First-principles data

| formula | symmetry | system | measured | theory | remark | result |
|---|---|---|---|---|---|---|
| Ni₃Au₂Ag₃Sn₄ | P2/m | - | - | LDA | - | mean density of states in a window of roughly ±0.4 eV centred on E_F 0.411 states/eV per atom |
| hexagonal GaP(101̄0) surface | - | slab thickness = 6.6 Å | GaP (F-43m): ionisation energy 6.05 eV | PBE+D3 | - | valence band maximum below the vacuum level 5.15 eV |
| Hg₂AsI(112̄0) surface | R3m | slab thickness = 9.0 Å | - | PBEsol | - | calculated energy gap 1.28 eV |
| zinc-blende GaAs | - | - | band gap 1.4 eV (zincblende) | LDA | doubtful | calculated energy gap 0.51 eV |
| rhombohedral LaCrO₃ | - | Ga_{Cr} defect, substitution level 1/8 | - | revPBE | - | net spin magnetization integrated over the cell 3 μB; largest local spin magnetic moment μ_spin 2.217 μB |
| Ge₃Si₅ | Pm | As_{Si} defect (site 1 of 5), As doping level: 10% | - | PBEsol | - | unit-cell parameter a 6.798 Å; b 3.918 Å; length of lattice vector c 6.769 Å; average bond length at the dopant site (4 nearest neighbors) 2.474 Å; relative change in volume per atom 0.759 % |
| NaAgH₂F₄ | C2/m | - | - | PBEsol | - | ΔH_f -1.77 eV atom⁻¹ |
| Th₂Ag | I4/mcm | - | volume 28.06 Å³/atom (diffraction) | PET-MAD-S 1.6 (machine-learned potential) | - | atomic volume 27.9 Å³/atom |
| Cd₂STe(112̄0) surface | P3m1 | slab thickness = 4.3 Å | - | PBE | - | electron affinity χ 3.33 eV |
| GeSn2N4 | P21/m | - | - | PBEsol | - | B_0 135 GPa |
| LaYTa₂O₈ | P2 | - | - | HSE06@PBE | - | calculated energy gap 5.86 eV |
| trigonal Se | P3221 | As substituting for Se, 1 in 27 | - | PBE+D3(BJ) | - | ΔE_sub 0.19 eV |
| Al₃InN₄(010) surface | Cm | slab thickness = 8.0 Å | - | HSE06 | - | calculated energy gap 2.71 eV |
| HfTiSi₄ | F222 | Ni_{Si} defect (14-fold site), substitution level 1/24 | - | r²SCAN | - | mean density of states in a window of roughly ±0.4 eV centred on E_F 0.407 states/eV per atom |
| WRuO₄(010) surface | Cmmm | slab thickness = 13.7 Å | - | PBE | doubtful: it includes the strain energy of another functional's geometry | E_surf 0.98 J m⁻² |
| SrPbTiSnO6 | F-43m | - | - | revPBE | - | maximum zone-centre phonon frequency ω_max of the modelled cell 764.1 1/cm |
| TaNbN₂ | C2 | - | - | PBEsol | - | mean nearest-neighbour (NN) distance of nitrogen for a coordination number of 6 2.219 Å |
| HfVO4 | Cmmm | - | - | PBEsol | - | largest local spin magnetic moment μ_spin 1.017 μB |
| NbWS₃Se | C2/m | - | - | PBE+D3(BJ) | - | atomic volume 18.7 Å³/atom |
| SiO2 | Fddd | B substituting for Si, 1 in 12 | - | LDA | - | net spin magnetization integrated over the cell 1 μB; largest local spin magnetic moment μ_spin 0.204 μB |
| CdHgZn₂S₄ | P3m1 | Sb_{Zn} defect (site 2 of 2), substitution level 1/8 | - | r2SCAN+rVV10 | doubtful: it includes the strain energy of another functional's geometry | ΔE_sub 3.56 eV |
| Fe₂Te₃S | Pm | - | - | PBEsol | - | ΔH_f -0.28 eV atom⁻¹ |
| WS₂ | P6₃/mmc | free-standing 2D crystal, thickness of 2 layers | - | GLLB-SC | - | orientationally averaged effective hole mass (harmonic average) 0.880 m₀ |
| AlGaPSb | Pm | - | - | PBE+D3 | - | ΔH_f -0.28 eV atom⁻¹ |
| ZrSn2SeS5 | - | sheet | - | r²SCAN | - | orientationally averaged effective hole mass (harmonic average) 0.496 m₀; mixing energy relative to isostructural ZrSn₂S₆ and ZrSn₂Se₆ sheets -5.229 meV/atom |
| NaTiWO₄ | - | neutral V_{Na} defect in a sheet, supercell of 28 atoms | - | PBEsol | - | mean density of states in a window of roughly ±0.4 eV centred on E_F 0.357 states/eV per atom; net spin magnetization integrated over the cell 1.995 μB; largest local spin magnetic moment μ_spin 0.305 μB |
| LaOI | P4/nmm | sheet, 2 layers | - | r2SCAN+rVV10 | - | valence band maximum below the vacuum level 6.83 eV |
| C₄Si(101̄1) surface | R3̄m | slab thickness = 4.8 Å | - | non-SCC DFTB+LJ (tight binding) | - | calculated energy gap 0.00 eV |
| AlIn₂P₂As | Cm | - | - | PBEsol | - | calculated density 4.462 g/cm³; mean nearest-neighbour distance 2.456 Å; unit-cell parameter a 15.19 Å; b 4.095 Å; length of lattice vector c 9.790 Å; lattice angle β of the conventional cell 105.8 ° |
| CdZn2S2Se | Imm2 | (100) surface, 3.9 Å film | - | AM05 | - | electron affinity χ 3.09 eV |
| Pt₂Co₃Ni₃ | C2/m | - | - | r²SCAN | - | mean density of states in a window of roughly ±0.4 eV centred on E_F 0.896 states/eV per atom; electron spin polarization in an energy window around E_F -68.82 %; largest local spin magnetic moment μ_spin 1.976 μB |
| RbBe2BO3F2 | R32 | neutral F vacancy, 36-atom cell | - | AM05 | - | net spin magnetization integrated over the cell 1 μB; largest local spin magnetic moment μ_spin 0.156 μB |